Relaxed structures from a DFT study of ZnTe (F-43m) with Cl on 6.25% of the Te sites (1.1×10²¹ cm⁻³); periodic array of neutral dopants, at the undoped r2SCAN+rVV10 lattice

They can include metastable forms, forms that only their symmetry keeps from distorting, and reference structures, such as a clean host or a free molecule. Many lattices were held, and may come from another functional.

A doped cell (Zn16Te15Cl), relaxed in r2SCAN on the undoped crystal's lattice:
{"group": "I-43m", "cell": {"a": 12.163}, "sites": [["Cl", "2a", 0, 0, 0], ["Te", "6b", 0, 0, 0.5], ["Te", "24g", 0.0012, 0.2487, 0.2487], ["Zn", "8c", 0.1246, 0.1246, 0.8754], ["Zn", "24g", 0.1239, 0.3744, 0.6256]]}
